Computed values

Within r²SCAN, TcMo₁₆Zn₆LiO₅₆ (P1) is found to have a cell volume per atom of 17 Å^3/atom.
Within r²SCAN, rock-salt MgSe (Fm-3m) is found to have a hydrogenic donor ionization energy ED of 16.9 meV, an effective Bohr radius of a hydrogenic donor of 24.2 Å and an ε_static (point-charge screening) of 17.4.
The (0001) surface of Hf7Nb2C8As2 (P-3m1) was studied in r2SCAN+rVV10, where its E_surf equals 0.3 J/m^2.
Within r²SCAN, parascandolaite (MgKF₃) is found to have an incompressibility of 78 GPa. In experiments on it, the bulk modulus is 75.1 GPa (adiabatic).
A hydrogen interstitial defect in Cd₂HgSeS₂ (Cmc2₁) was studied in r2SCAN, against HSE06's band edges, where its E_f(H_i⁺, EF = E_VBM) equals 0.10 eV.
Within r²SCAN, the cubic GaN (110) surface is found to have an E_surf of 2.0 J/m^2.
Au₂Pt₃Nb₃ (P4₂/n) was studied in r²SCAN, where its calculated density equals 15.88 g cm⁻³, its E_hull (compound itself excluded from the hull) equals 134 meV/atom, its cohesive energy (E_coh) equals 5.80 eV per atom and its D(EF) equals 0.68 per eV per atom.
V₄Ba₃O₁₃ (C2/c) was studied in r²SCAN, where its calculated density equals 4.05 g cm⁻³, its E_hull (compound itself excluded from the hull) equals 2 meV/atom and its cohesive energy (E_coh) equals 6.04 eV per atom.
Within r²SCAN, the (001) surface of Co3Ir (C2/m) (slab: large) is found to have an oxygen adsorption energy calculated with the r²SCAN functional of 0.36 eV.
Within r²SCAN, W₁₁TaTi₈N₂₀ (Pm) is found to have a formation energy of -1.1 eV per atom.
Within r2SCAN+D4, LiOH·H₂O (Ima2) is found to have a formation energy of -1.4 eV per atom. In experiments on LiOH(H2O) (C2/m), the formation enthalpy is -188.77 kcal/mol (single crystal, 298 K).
Na2InGaSe4 (P2/m) was studied in HSE, where its calculated band gap equals 1.7 eV.
LiFePt2 (P4/mmm) was studied in r²SCAN, where its incompressibility equals 119 GPa.
Within r2SCAN+U, the VCuO₃ (110) surface (C2/c) (on: cation) is found to have a cation-site CO adsorption energy of -0.99 eV, a cation-site H₂O adsorption energy of -0.73 eV and a ΔΔE_ads(CO − H₂O) at a metal/metalloid ion site of -0.26 eV.
Within r²SCAN, NbMgLi₅P₄ (Pmmn) is found to have a formation energy of -0.8 eV per atom.
wurtzite SiC was studied in r²SCAN, where its incompressibility equals 228 GPa. In experiments on SiC (zinc blende (3C, beta), F-43m), the bulk modulus is 225 GPa (quoted earlier experiment).